GaB2Al3N6 (P31m, no. 157); PET-OMat-S (machine-learned potential); volume 9.1 Å^3/atom
LaLiSb2O7 (I-4m2, no. 119); PBEsol; volume 13.7 Å^3/atom
Al5Cu3 (Pmm2, no. 25); EAM (force field); volume 13.5 Å^3/atom
Ga4In4SSe7 (P3m1, no. 156), 8 GPa; PBE+D3(BJ); volume 22.4 Å^3/atom
K2ClBr (R-3m, no. 166), uniaxially strained by -1.5% along [11-20]; PBE; volume 34.4 Å^3/atom
HgZn2STe2 (P3m1, no. 156); PET-MAD-S 1.6 (machine-learned potential); volume 27.7 Å^3/atom
AlGaInP3 (P3m1, no. 156); GFN1-xTB (tight binding); volume 23.1 Å^3/atom
Ge2Si3 (Imm2), +0.5% uniaxial strain along [001]; PBEsol; volume 21.1 Å^3/atom
iron (I4/mmm, no. 139); PBEsol; volume 10.2 Å^3/atom; vs experiment: Fe (Im-3m): volume = 11.64 Å³/atom (10 K, diffraction)
Ge2Si (C2/m, no. 12); PET-OMAD-S (machine-learned potential); volume 21.7 Å^3/atom
Al4GaIn2P7 (Imm2, no. 44); MACE-MPA-0 (machine-learned potential); volume 22.3 Å^3/atom
Fe3PdN (Pm-3m), -1.5% biaxial strain in the (001) plane; PBEsol; volume 10.8 Å^3/atom